zinc-blende TeZn, temperature: 300 by HSE06 -> lattice thermal conductivity in its best direction at 300 K by the Boltzmann equation in HSE06 17.26 W/(m K), mean lattice thermal conductivity with one isotope of each element at 300 K by the Boltzmann equation in HSE06 17.91 W/(m K), share of the heat-carrying phonons' scattering that is by four-phonon collisions at 300 K by the Boltzmann equation in HSE06 19.5 %, free path beyond which half of the heat is carried at 300 K by the Boltzmann equation in HSE06 344.8 nm, lattice thermal conductivity along a at 300 K by the Boltzmann equation in HSE06 17.26 W/(m K), lattice thermal conductivity along b at 300 K by the Boltzmann equation in HSE06 17.26 W/(m K); vs measured: thermal conductivity 18 W/(m K) (300 K)
AlIn₂P₃ [Imm2], temperature: 300, grain: 20 by HSE06 -> lattice thermal conductivity in its best direction at 300 K by the Boltzmann equation in HSE06 42.50 W/(m K), mean lattice thermal conductivity with one isotope of each element at 300 K by the Boltzmann equation in HSE06 35.33 W/(m K), share of the heat-carrying phonons' scattering that is by four-phonon collisions at 300 K by the Boltzmann equation in HSE06 10.8 %, free path beyond which half of the heat is carried at 300 K by the Boltzmann equation in HSE06 562.1 nm, lattice thermal conductivity along a at 300 K by the Boltzmann equation in HSE06 42.50 W/(m K), lattice thermal conductivity along b at 300 K by the Boltzmann equation in HSE06 31.86 W/(m K)
CdCu₂Se₂SiTe₂ [Fmm2], temperature: 300 by HSE06 -> lattice thermal conductivity in its best direction at 300 K by the Boltzmann equation in HSE06 3.37 W/(m K), mean lattice thermal conductivity with one isotope of each element at 300 K by the Boltzmann equation in HSE06 3.07 W/(m K), share of the heat-carrying phonons' scattering that is by four-phonon collisions at 300 K by the Boltzmann equation in HSE06 15.0 %, free path beyond which half of the heat is carried at 300 K by the Boltzmann equation in HSE06 107.1 nm, lattice thermal conductivity along a at 300 K by the Boltzmann equation in HSE06 3.07 W/(m K), lattice thermal conductivity along b at 300 K by the Boltzmann equation in HSE06 3.37 W/(m K)
HfO₆V₂ [Pbcn], temperature: 300 by HSE06 (remark: without scattering by spins) -> lattice thermal conductivity in its best direction at 300 K by the Boltzmann equation in HSE06 3.58 W/(m K), mean lattice thermal conductivity with one isotope of each element at 300 K by the Boltzmann equation in HSE06 3.15 W/(m K), lattice thermal conductivity along a at 300 K by the Boltzmann equation in HSE06 2.85 W/(m K), lattice thermal conductivity along b at 300 K by the Boltzmann equation in HSE06 2.99 W/(m K), lattice thermal conductivity along c at 300 K by the Boltzmann equation in HSE06 3.58 W/(m K)
Sr2GaTaO6 [I4/m], temperature: 300 by HSE06 -> lattice thermal conductivity in its best direction at 300 K by the Boltzmann equation in HSE06 4.66 W/(m K), mean lattice thermal conductivity with one isotope of each element at 300 K by the Boltzmann equation in HSE06 4.06 W/(m K), share of the heat-carrying phonons' scattering that is by four-phonon collisions at 300 K by the Boltzmann equation in HSE06 15.5 %, free path beyond which half of the heat is carried at 300 K by the Boltzmann equation in HSE06 2.9 nm, lattice thermal conductivity along a at 300 K by the Boltzmann equation in HSE06 3.75 W/(m K), lattice thermal conductivity along b at 300 K by the Boltzmann equation in HSE06 3.75 W/(m K)
Au₂GeNiO₄ [P2/m], temperature: 300 by HSE06 (remark: without scattering by spins) -> lattice thermal conductivity in its best direction at 300 K by the Boltzmann equation in HSE06 27.96 W/(m K), mean lattice thermal conductivity with one isotope of each element at 300 K by the Boltzmann equation in HSE06 20.75 W/(m K), lattice thermal conductivity along a at 300 K by the Boltzmann equation in HSE06 14.86 W/(m K), lattice thermal conductivity along b at 300 K by the Boltzmann equation in HSE06 18.76 W/(m K), lattice thermal conductivity along c at 300 K by the Boltzmann equation in HSE06 26.64 W/(m K)
ferroelectric LiO₃Ta, temperature: 300 by HSE06 -> lattice thermal conductivity in its best direction at 300 K by the Boltzmann equation in HSE06 7.26 W/(m K), mean lattice thermal conductivity with one isotope of each element at 300 K by the Boltzmann equation in HSE06 5.97 W/(m K), share of the heat-carrying phonons' scattering that is by four-phonon collisions at 300 K by the Boltzmann equation in HSE06 7.6 %, free path beyond which half of the heat is carried at 300 K by the Boltzmann equation in HSE06 17.2 nm, lattice thermal conductivity along a at 300 K by the Boltzmann equation in HSE06 5.31 W/(m K), lattice thermal conductivity along b at 300 K by the Boltzmann equation in HSE06 5.31 W/(m K); vs measured: thermal conductivity 4.4 W/(m K) (298 K)
BaO₆PbTe [P312] by HSE06 -> lattice thermal conductivity in its best direction at 300 K by the Boltzmann equation in HSE06 5.11 W/(m K)
CuHo₅S₄ [I4/m], temperature: 300 by HSE06 (remark: without scattering by electrons; metallic, and in good metals electrons carry most of the heat; the lattice part leaves out scattering by electrons, so may be too high) -> lattice thermal conductivity in its best direction at 300 K by the Boltzmann equation in HSE06 27.75 W/(m K), mean lattice thermal conductivity with one isotope of each element at 300 K by the Boltzmann equation in HSE06 25.49 W/(m K), lattice thermal conductivity along a at 300 K by the Boltzmann equation in HSE06 24.21 W/(m K), lattice thermal conductivity along b at 300 K by the Boltzmann equation in HSE06 24.21 W/(m K), lattice thermal conductivity along c at 300 K by the Boltzmann equation in HSE06 27.75 W/(m K)
AsRuTe [P2₁/c] by HSE06 -> lattice thermal conductivity in its best direction at 300 K by the Boltzmann equation in HSE06 28.70 W/(m K)
Al₃Fe [P4₂/mnm] by HSE06 -> lattice thermal conductivity in its best direction at 300 K by the Boltzmann equation in HSE06 11.06 W/(m K)
delta-S₃Y₂ by HSE06 -> lattice thermal conductivity in its best direction at 300 K by the Boltzmann equation in HSE06 4.14 W/(m K)
MgO₅Sn₂ [Cmcm] by HSE06 -> lattice thermal conductivity in its best direction at 300 K by the Boltzmann equation in HSE06 12.27 W/(m K)
pseudobrookite-type Al₂O₅Ti by HSE06 -> lattice thermal conductivity in its best direction at 300 K by the Boltzmann equation in HSE06 12.55 W/(m K)
SeSi [Cmc2₁], temperature: 300 by HSE06+D3 -> lattice thermal conductivity in its best direction at 300 K by the Boltzmann equation in HSE06 18.27 W/(m K), mean lattice thermal conductivity with one isotope of each element at 300 K by the Boltzmann equation in HSE06 11.94 W/(m K), share of the heat-carrying phonons' scattering that is by four-phonon collisions at 300 K by the Boltzmann equation in HSE06 16.0 %, free path beyond which half of the heat is carried at 300 K by the Boltzmann equation in HSE06 28.4 nm, lattice thermal conductivity along a at 300 K by the Boltzmann equation in HSE06 18.27 W/(m K), lattice thermal conductivity along b at 300 K by the Boltzmann equation in HSE06 1.70 W/(m K)
Cu₂S₃SeSiZn [Cm], temperature: 300 by HSE06 -> lattice thermal conductivity in its best direction at 300 K by the Boltzmann equation in HSE06 6.32 W/(m K), mean lattice thermal conductivity with one isotope of each element at 300 K by the Boltzmann equation in HSE06 5.91 W/(m K), share of the heat-carrying phonons' scattering that is by four-phonon collisions at 300 K by the Boltzmann equation in HSE06 12.4 %, free path beyond which half of the heat is carried at 300 K by the Boltzmann equation in HSE06 146.2 nm, lattice thermal conductivity along a at 300 K by the Boltzmann equation in HSE06 6.30 W/(m K), lattice thermal conductivity along b at 300 K by the Boltzmann equation in HSE06 5.70 W/(m K)
Al₂O₅Zn₂ [R3m], temperature: 300 by HSE06 -> lattice thermal conductivity in its best direction at 300 K by the Boltzmann equation in HSE06 17.51 W/(m K), mean lattice thermal conductivity with one isotope of each element at 300 K by the Boltzmann equation in HSE06 15.99 W/(m K), share of the heat-carrying phonons' scattering that is by four-phonon collisions at 300 K by the Boltzmann equation in HSE06 6.2 %, free path beyond which half of the heat is carried at 300 K by the Boltzmann equation in HSE06 28.9 nm, lattice thermal conductivity along a at 300 K by the Boltzmann equation in HSE06 17.51 W/(m K), lattice thermal conductivity along b at 300 K by the Boltzmann equation in HSE06 17.51 W/(m K)
δ-AlHO₂ [Pmn2₁] by HSE06 -> lattice thermal conductivity in its best direction at 300 K by the Boltzmann equation in HSE06 38.53 W/(m K)
O₄VZr [P2/c], temperature: 300 by HSE06 (remark: without scattering by spins) -> lattice thermal conductivity in its best direction at 300 K by the Boltzmann equation in HSE06 10.23 W/(m K), mean lattice thermal conductivity with one isotope of each element at 300 K by the Boltzmann equation in HSE06 8.35 W/(m K), lattice thermal conductivity along a at 300 K by the Boltzmann equation in HSE06 8.98 W/(m K), lattice thermal conductivity along b at 300 K by the Boltzmann equation in HSE06 5.75 W/(m K), lattice thermal conductivity along c at 300 K by the Boltzmann equation in HSE06 10.05 W/(m K)
LaRhSe₃ [Pnma] by HSE06 -> lattice thermal conductivity in its best direction at 300 K by the Boltzmann equation in HSE06 7.60 W/(m K)
double perovskite Ba₂InO₆Ta, temperature: 300 by HSE06 -> lattice thermal conductivity in its best direction at 300 K by the Boltzmann equation in HSE06 5.59 W/(m K), mean lattice thermal conductivity with one isotope of each element at 300 K by the Boltzmann equation in HSE06 5.60 W/(m K), share of the heat-carrying phonons' scattering that is by four-phonon collisions at 300 K by the Boltzmann equation in HSE06 19.0 %, free path beyond which half of the heat is carried at 300 K by the Boltzmann equation in HSE06 8.9 nm, lattice thermal conductivity along a at 300 K by the Boltzmann equation in HSE06 5.59 W/(m K), lattice thermal conductivity along b at 300 K by the Boltzmann equation in HSE06 5.59 W/(m K)
Ca₂Mn₃O₈ [C2/m], temperature: 300 by HSE06 (remark: without scattering by spins) -> lattice thermal conductivity in its best direction at 300 K by the Boltzmann equation in HSE06 20.50 W/(m K), mean lattice thermal conductivity with one isotope of each element at 300 K by the Boltzmann equation in HSE06 16.62 W/(m K), lattice thermal conductivity along a at 300 K by the Boltzmann equation in HSE06 12.35 W/(m K), lattice thermal conductivity along b at 300 K by the Boltzmann equation in HSE06 17.22 W/(m K), lattice thermal conductivity along c at 300 K by the Boltzmann equation in HSE06 20.43 W/(m K)
GeInTe₃ [R3̄], temperature: 300 by HSE06+D3 -> lattice thermal conductivity in its best direction at 300 K by the Boltzmann equation in HSE06 1.92 W/(m K), mean lattice thermal conductivity with one isotope of each element at 300 K by the Boltzmann equation in HSE06 1.56 W/(m K), share of the heat-carrying phonons' scattering that is by four-phonon collisions at 300 K by the Boltzmann equation in HSE06 6.4 %, free path beyond which half of the heat is carried at 300 K by the Boltzmann equation in HSE06 29.8 nm, lattice thermal conductivity along a at 300 K by the Boltzmann equation in HSE06 1.92 W/(m K), lattice thermal conductivity along b at 300 K by the Boltzmann equation in HSE06 1.92 W/(m K); vs measured: thermal conductivity 0.78 W/(m K) (polycrystal, 295 K, laser flash with Dulong-Petit heat capacity)
CaCdSSe [P3m1], temperature: 300 by HSE06 -> lattice thermal conductivity in its best direction at 300 K by the Boltzmann equation in HSE06 4.19 W/(m K), mean lattice thermal conductivity with one isotope of each element at 300 K by the Boltzmann equation in HSE06 3.52 W/(m K), share of the heat-carrying phonons' scattering that is by four-phonon collisions at 300 K by the Boltzmann equation in HSE06 16.1 %, free path beyond which half of the heat is carried at 300 K by the Boltzmann equation in HSE06 16.6 nm, lattice thermal conductivity along a at 300 K by the Boltzmann equation in HSE06 4.19 W/(m K), lattice thermal conductivity along b at 300 K by the Boltzmann equation in HSE06 4.19 W/(m K)